{"formula": "Sn2NaKCl6", "sg": "R3", "xc": "r²SCAN+rVV10", "remark": "without LO-TO splitting", "maximum zone-center phonon frequency (no LO-TO splitting) [cm⁻¹]": 261}
{"formula": "Sc6Si10O29", "sg": "P-1", "xc": "r²SCAN", "remark": "without LO-TO splitting", "maximum zone-center phonon frequency (no LO-TO splitting) [cm⁻¹]": 1204}
{"formula": "WSc2O6", "sg": "P321", "xc": "r²SCANh", "remark": "without LO-TO splitting", "maximum zone-center phonon frequency (no LO-TO splitting) [cm⁻¹]": 867}
{"formula": "GeSi2O6", "sg": "C2/c", "xc": "r²SCAN", "remark": "without LO-TO splitting", "maximum zone-center phonon frequency (no LO-TO splitting) [cm⁻¹]": 1129}
{"formula": "Be2NaK3F8", "sg": "P-3m1", "xc": "r²SCAN", "remark": "without LO-TO splitting", "maximum zone-center phonon frequency (no LO-TO splitting) [cm⁻¹]": 941}
{"formula": "Li2NaPO4", "sg": "Pmn2_1", "xc": "r²SCAN", "remark": "without LO-TO splitting", "maximum zone-center phonon frequency (no LO-TO splitting) [cm⁻¹]": 1084}
{"formula": "TiMn2O6", "sg": "Pnnm", "xc": "r²SCAN+U", "remark": "without LO-TO splitting", "maximum zone-center phonon frequency (no LO-TO splitting) [cm⁻¹]": 805}
{"formula": "RuCa2C6", "sg": "R-3m", "xc": "HSE06", "remark": "without LO-TO splitting", "maximum zone-center phonon frequency (no LO-TO splitting) [cm⁻¹]": 1943}
{"formula": "AlNb3O6", "sg": "P6322", "xc": "r²SCANh", "remark": "without LO-TO splitting", "maximum zone-center phonon frequency (no LO-TO splitting) [cm⁻¹]": 759}
{"formula": "platinum diselenide", "sg": "R-3m", "xc": "HSE06+D3", "remark": "without LO-TO splitting", "maximum zone-center phonon frequency (no LO-TO splitting) [cm⁻¹]": 246}
{"formula": "Ac2CuSbSe5", "sg": "Pnma", "xc": "r²SCAN+rVV10", "remark": "without LO-TO splitting", "maximum zone-center phonon frequency (no LO-TO splitting) [cm⁻¹]": 231}
{"formula": "LiCsSi2Te3", "sg": "R3c", "xc": "r²SCAN", "remark": "without LO-TO splitting", "maximum zone-center phonon frequency (no LO-TO splitting) [cm⁻¹]": 319}
{"formula": "wurtzite aluminum nitride", "sg": "P6_3mc", "xc": "r²SCAN", "remark": "without LO-TO splitting", "maximum zone-center phonon frequency (no LO-TO splitting) [cm⁻¹]": 740, "experiment": "AlN (F-43m): highest zone-centre phonon = 646 cm⁻¹ (film, infrared spectroscopic ellipsometry)"}
{"formula": "TaTiO3N", "sg": "P2_12_12_1", "xc": "r²SCANh", "remark": "without LO-TO splitting", "maximum zone-center phonon frequency (no LO-TO splitting) [cm⁻¹]": 855}
{"formula": "LiNbO3", "sg": "R3", "xc": "HSE06", "remark": "without LO-TO splitting", "maximum zone-center phonon frequency (no LO-TO splitting) [cm⁻¹]": 903, "experiment": "LiNbO3 (R-3): highest zone-centre phonon = 738 cm⁻¹ (powder, Raman scattering)"}
{"formula": "Ti7ZrCd2Hg6O24", "sg": "R3", "xc": "r²SCANh", "remark": "without LO-TO splitting", "maximum zone-center phonon frequency (no LO-TO splitting) [cm⁻¹]": 820}
{"formula": "FeTi2TaO8", "sg": "Cmmm", "xc": "r²SCAN+U", "remark": "without LO-TO splitting", "maximum zone-center phonon frequency (no LO-TO splitting) [cm⁻¹]": 843}
{"formula": "cation-ordered orthorhombic zinc titanium nitride", "xc": "r²SCAN", "remark": "without LO-TO splitting", "maximum zone-center phonon frequency (no LO-TO splitting) [cm⁻¹]": 771}
{"formula": "BiAsO3", "sg": "P2_1/c", "xc": "r²SCAN+D4", "remark": "without LO-TO splitting", "maximum zone-center phonon frequency (no LO-TO splitting) [cm⁻¹]": 762}
{"formula": "ZnLiNaTe2", "sg": "P3m1", "xc": "r²SCAN", "remark": "without LO-TO splitting", "maximum zone-center phonon frequency (no LO-TO splitting) [cm⁻¹]": 345}
{"formula": "WTiO5", "sg": "I4", "xc": "r²SCAN+U", "remark": "without LO-TO splitting", "maximum zone-center phonon frequency (no LO-TO splitting) [cm⁻¹]": 1043}
{"formula": "SnHfO3", "sg": "R3m", "xc": "HSE06", "remark": "without LO-TO splitting", "maximum zone-center phonon frequency (no LO-TO splitting) [cm⁻¹]": 596}
{"formula": "Sc10TaNb9O40", "sg": "C2", "xc": "r²SCAN", "remark": "without LO-TO splitting", "maximum zone-center phonon frequency (no LO-TO splitting) [cm⁻¹]": 838}
{"formula": "CuBF5", "sg": "P2_1/c", "xc": "r²SCAN+U+rVV10", "remark": "without LO-TO splitting", "maximum zone-center phonon frequency (no LO-TO splitting) [cm⁻¹]": 1181}
{"formula": "sodium disilicate", "sg": "P2_1/c", "xc": "r²SCAN", "remark": "without LO-TO splitting", "maximum zone-center phonon frequency (no LO-TO splitting) [cm⁻¹]": 1162}
{"formula": "γ-ferrous orthosilicate", "sg": "Fd-3m", "xc": "r²SCAN+U", "remark": "without LO-TO splitting", "maximum zone-center phonon frequency (no LO-TO splitting) [cm⁻¹]": 838, "experiment": "Fe2SiO4 (Pnma): highest zone-centre phonon = 947 cm⁻¹ (293 K, polarized Raman spectroscopy)"}
{"formula": "Nd2Zr3O9", "sg": "P-1", "xc": "HSEsol", "remark": "without LO-TO splitting", "maximum zone-center phonon frequency (no LO-TO splitting) [cm⁻¹]": 799}
{"formula": "GaCd2CuTe4", "sg": "I-42m", "xc": "HSE06+D3", "remark": "without LO-TO splitting", "maximum zone-center phonon frequency (no LO-TO splitting) [cm⁻¹]": 212}
{"formula": "SnHg2SiP4", "sg": "I-4", "xc": "r²SCANh", "remark": "without LO-TO splitting", "maximum zone-center phonon frequency (no LO-TO splitting) [cm⁻¹]": 460}
{"formula": "Pb2TiO3(TeO3)", "sg": "R3", "xc": "HSE06", "remark": "without LO-TO splitting", "maximum zone-center phonon frequency (no LO-TO splitting) [cm⁻¹]": 789}
{"formula": "lead chlorobromide", "sg": "Pnma", "xc": "r²SCAN", "remark": "without LO-TO splitting", "maximum zone-center phonon frequency (no LO-TO splitting) [cm⁻¹]": 192}
{"formula": "alpha-germanium monotelluride", "sg": "R3m", "xc": "r²SCAN+rVV10", "remark": "without LO-TO splitting", "maximum zone-center phonon frequency (no LO-TO splitting) [cm⁻¹]": 150, "experiment": "highest zone-centre phonon = 122 cm⁻¹ (rhombohedral, A1 mode, Raman)"}